At the B3LYP level, SrPb$_{4}$Se$_{5}$ [Immm] shows a calculated direct band gap of 1.865 eV.

In experiments on Sc3BSn (Pm-3m), a = 4.571 Å (diffraction). At the GGA-PBEsol level, Sc3BSn [Pm-3m] shows a cell length a of 4.605 angstrom, a D$_{calc}$ of 4.497 g/cm^3, a mean NN distance of 2.493 angstrom and an average bond length from Sn to its 12 closest atoms of 3.256 angstrom.

According to HSE, Sc$_{2}$CuAgSe$_{4}$ [Cm] has an enthalpy of formation of -1.30 eV per atom.

According to r²SCAN, SrSnBr$_{6}$ [Fm-3m] has a conduction-band effective mass of 0.36 m₀.

According to B3LYP, MnNiPdO$_{6}$ [P312] has a largest single-site spin moment (m$_{max}$) of 2.723 μ_B.

According to SevenNet-0 (machine-learned potential), LaMnPb [P4/nmm] (remark: not the ground state) has an isotropic shear modulus μ (Hill approximation) of 14.28 GPa, a Young's modulus E in the Hill approximation of 38.16 GPa, an elastic tensor component C$_{11}$ of 60.92 GPa, an elastic tensor component C$_{12}$ of 28.81 GPa, an elastic tensor component C$_{13}$ of 28.11 GPa and an elastic tensor component C$_{33}$ of 57.91 GPa.

According to r2SCAN+SOC, body-centered tetragonal In (+2% [001] uniaxial strain) has a resistivity–mean free path product in the basal plane of 7.747 10⁻¹⁶ Ω m² and a ρλ along the c-axis of 7.053 10⁻¹⁶ Ω m².

According to GGA-PBEsol, MgGaPO [Pca2$_{1}$] has an enthalpy of formation of -1.33 eV per atom.

According to PET-OMat-S (machine-learned potential), Ti$_{2}$Co$_{2}$Cu [Immm] has a frequency of the lowest Γ-point optical mode (negative values denote imaginary frequencies) of 97.21 cm-1.

At the r²SCAN level, ordered Ga$_{2}$Te$_{1.5}$Se$_{1.5}$ [P1] shows a calculated band gap of 1.60 eV.

At the LDA level, Cs$_{2}$ZrBr$_{3}$Cl$_{3}$ [P1] shows an enthalpy of formation of -2.29 eV per atom.

According to LDA (VWN), NaTbO$_{2}$ [I4$_{1}$/amd] (biaxially strained by -1% in the (001) plane) has a largest single-site spin moment (m$_{max}$) of 5.887 μ_B.

At the SevenNet-l3i5 (machine-learned potential) level, CdZn3Te4 [R3m] (+4.5% uniaxial strain along [11-20]) shows an E$_{strained}$ − E$_{unstrained}$ of 8.710 meV atom⁻¹ and an applied uniaxial stress (σ > 0 for tension) of 1.994 GPa.

At the HSE level, IrCoGe4 [P4/mmm] shows an average DOS within approximately ±0.4 eV of the Fermi level of 0.281 states/eV per atom.

According to rev-vdW-DF2, LaIrGe3 [I4mm] has an average DOS within approximately ±0.2 eV of the Fermi level of 0.293 states/eV per atom.

According to HSE, PbCdSn$_{2}$Se$_{4}$ [C2/m] has a calculated band gap of 0.65 eV.

At the r2SCAN+D3(BJ)-ATM level, BeAu$_{2}$GeO$_{4}$ [I-4] shows an enthalpy of formation of -1.13 eV per atom.

At the LDA level, 1T-Li$_{2}$NiO$_{2}$ shows a net magnetization of 0.40 Bohr magnetons per atom.

According to GGA-PBEsol, CoNi3In4 [Im-3m] has an elastic tensor component C$_{44}$ of 71.38 GPa, a largest single-site spin moment (m$_{max}$) of 0.915 μ_B, a VRH Poisson's ratio of 0.364, a longitudinal wave velocity of the polycrystalline aggregate of 4.439 km/s, a polycrystalline transverse sound velocity of 2.054 km/s and a Debye temperature from elastic wave velocities of 280.1 K.

According to LDA, Ga2Al [C2/m] has an average DOS within approximately ±0.2 eV of the Fermi level of 0.377 states/eV per atom and a Fermi-surface average of v$_{F}$ of 12.28 10⁵ m/s.

At the BEEF-vdW level, FeCo$_{2}$Sn$_{4}$ [I4/mmm] shows a net magnetization of 0.31 Bohr magnetons per atom.

At the HSE level, SrMg$_{5}$ [F-43m] shows a calculated band gap of 0.00 eV.

At the TPSS level, IrWO$_{4}$ [I4$_{1}$md] shows an average DOS within approximately ±0.4 eV of the Fermi level of 0.453 states/eV per atom.

According to rVV10, BiSbOS$_{2}$ [P4/nmm] (biaxially strained by -3% in the (001) plane) (remark: without LO-TO splitting) has a top zone-centre optical mode of 480 cm-1.

According to PBEsol on HSE06 bands+SOC, LiYRhP [F-43m] has a 300 K hole mobility μ$_{p}$, avg. over crystal directions of 94.30 cm²/Vs.

According to PET-OMat-S (machine-learned potential), γ-WO$_{3}$ (-2% [100] uniaxial strain) (remark: doubtful) has an E$_{strained}$ − E$_{unstrained}$ of 2.648 meV atom⁻¹ and an applied uniaxial stress (σ > 0 for tension) of -2.905 GPa.

At the r²SCAN level, Zn2Ge2P2SbAs [P1] shows an enthalpy of formation of -0.18 eV per atom.

According to BEEF-vdW, Al$_{3}$BN$_{2}$P$_{2}$ [P-4m2] has a volume per atom of 13.1 Å3/atom.

At the SevenNet-0 (machine-learned potential) level, PbCu2O3 [P2/m] shows a volume per atom of 14.1 Å3/atom.

According to GGA-PBEsol, Ca2MgSe3 [P-3m1] has a conduction-band effective mass of 0.40 m₀.

At the PET-OMat-S (machine-learned potential) level, Mo3WN2 [Pmm2] (+2% uniaxial strain along [001]) shows an E$_{strained}$ − E$_{unstrained}$ of 4.928 meV atom⁻¹ and an applied uniaxial stress (σ > 0 for tension) of 6.457 GPa.

At the r²SCAN level, Mg$_{3}$ZnSTe$_{3}$ [R3m] shows a volume per atom of 29.5 Å3/atom.